Computed values

With r2SCAN, we obtain for Tl2BiInS4 [C2/m] a net magnetization of 0.00 μB/atom.
With HSE06, we obtain for Cs3CuSiPoTe3 [P2_12_12_1] (remark: with spin-orbit coupling) a formation energy ΔEcp relative to the most competing phases of 45 meV per atom.
With AMSET without the carriers' screening of phonons (r²SCAN's bands fitted to HSE06's, with spin-orbit coupling), we obtain for LuCuZnAs2 [P3m1] (temperature: 900, bands: hse06, carriers: electrons, doping: 19) an electron POP scattering rate at 900 K (undoped crystal) of 107.6 per ps and an AMSET thermopower at n = 10¹⁹ cm⁻³ and T = 900 K of -253 μV/K.
Calculations on B20 PtGa with r2SCAN yield a formation energy from the elements of -0.67 eV atom⁻¹. Experiment gives it a formation enthalpy of -115 kJ/mol (give or take 0.024, by direct synthesis calorimetry).
With AMSET (on r²SCAN's bands), we obtain for BiZnAlS4 [P4/nnc] (wavelength: 355, thickness: 2000, diameter: 80, bias: 5, gap: HSE06, bands: semilocal) an electron mobility (μe) in the PD of 23.9 cm2/V·s and a hole drift mobility in the photodiode of 5.1 cm2/V·s.
With r²SCAN+rVV10, we obtain for Ba2Sn [Fm-3m] a K0 of 21 GPa.
With Boltzmann equation in PET-MAD, on a structure that the potential relaxed and DFT didn't, we obtain for Ru2TaIn [Fm-3m] (temperature: 300) (remark: without scattering by electrons) a direction-averaged lattice thermal conductivity at 300 K from the phonon BTE with a machine-learning interatomic potential of 19.52 W m-1 K-1, a lattice thermal conductivity along the most conductive direction at 300 K from the Boltzmann transport equation with a machine-learned potential of 19.52 W m-1 K-1, a lattice contribution to the thermal conductivity at 300 K, minimized over direction (Boltzmann equation, ML interatomic potential) of 19.52 W m-1 K-1, a highest-to-lowest directional ratio of lattice thermal conductivity κl at 300 K obtained by solving the BTE with a machine learning potential (MLP) of 1.00, a direction-averaged LTC in the isotopically pure limit at 300 K (MLP-based phonon BTE) of 21.19 W m-1 K-1 and a lattice thermal conductivity along the a axis at 300 K from the Boltzmann transport equation with a machine learning interatomic potential of 19.52 W m-1 K-1.
With HSE06, we obtain for Na2AgPO4 [Pmn2_1] a calculated direct gap Eg^dir of 4.12 eV, a crystal density of 3.71 g/cc and a formation energy ΔEcp relative to the most competing phases of -3 meV per atom.
Calculations on LaMg2NbN4 [I-42m] with r2SCAN yield a modulus of rigidity of 52 GPa and an elastic modulus of 136 GPa.
Calculations on HgAs2 [Pna2_1] with r2SCAN yield a formation energy from the elements of 0.03 eV atom⁻¹.
Calculations on Li2SiAs2 [Fdd2] with r2SCAN yield an average volume per atom of 19.4 Å3/atom.
With r2SCAN, we obtain for the (010) surface of Zr6N5 [C2/m] a γ_surf of 1.62 J/m2.